DFT results

compound & symmetry & method & result & experiment \\
\hline
AgO$_{6}$TeTi & C2/c, no. 15 & r²SCAN and HSE06 & electronic dielectric constant 5.27; ionic dielectric constant 9.30; optical refractive index 2.30; linear birefringence 0.191; sub-gap reflectivity R 0.155; electronic polarizability α$_{e}$ 15.7 Å³ per formula unit & - \\
Fe$_{4}$MnO$_{8}$Zn & F$\bar{4}$3m, no. 216 & r²SCAN+U and HSE06 & electronic dielectric constant 5.04; ionic dielectric constant 10.7; optical refractive index 2.24; linear birefringence 0.000; sub-gap reflectivity R 0.147; electronic polarizability α$_{e}$ 21.0 Å³ per formula unit & - \\
BaCaAs2O7 & P-1 & HSE06 hybrid DFT & electronic dielectric constant 2.89; optical refractive index 1.70; linear birefringence 0.030; sub-gap reflectivity R 0.067; electronic polarizability α$_{e}$ 15.2 Å³ per formula unit & - \\
strontium sulfite (SrSO$_{3}$) & P2$_{1}$/m, no. 11 & HSE06 hybrid DFT & electronic dielectric constant 2.89; optical refractive index 1.70; linear birefringence 0.071; sub-gap reflectivity R 0.067; electronic polarizability α$_{e}$ 6.53 Å³ per formula unit & - \\
Ba$_{2}$Cu$_{5}$LaS$_{6}$ & C2/m, no. 12 & HSE06 hybrid DFT & electronic dielectric constant 6.38; optical refractive index 2.53; linear birefringence 0.135; sub-gap reflectivity R 0.187; electronic polarizability α$_{e}$ 44.8 Å³ per formula unit & - \\
germania (GeO$_{2}$) & Pna2$_{1}$, no. 33 & HSE06 hybrid DFT & electronic dielectric constant 2.59; optical refractive index 1.61; linear birefringence 0.008; sub-gap reflectivity R 0.054; electronic polarizability α$_{e}$ 3.82 Å³ per formula unit & GeO2 (P42/mnm): electronic permittivity 4.1 (in the basal plane); GeO2 (hexagonal, P3121): size of the birefringence 0.04; GeO2 (quartz, P3121): refractive index 1.735 \\
BaF$_{5}$Pd & P$\bar{1}$, no. 2 & r2SCAN meta-GGA & electronic dielectric constant 3.73; ionic dielectric constant 4.85; optical refractive index 1.93; linear birefringence 0.667; sub-gap reflectivity R 0.101; electronic polarizability α$_{e}$ 11.8 Å³ per formula unit & - \\
graftonite-type manganous phosphate & - & r²SCAN+U and HSE06 & electronic dielectric constant 2.93; ionic dielectric constant 7.51; optical refractive index 1.71; linear birefringence 0.022; sub-gap reflectivity R 0.069; electronic polarizability α$_{e}$ 14.6 Å³ per formula unit & - \\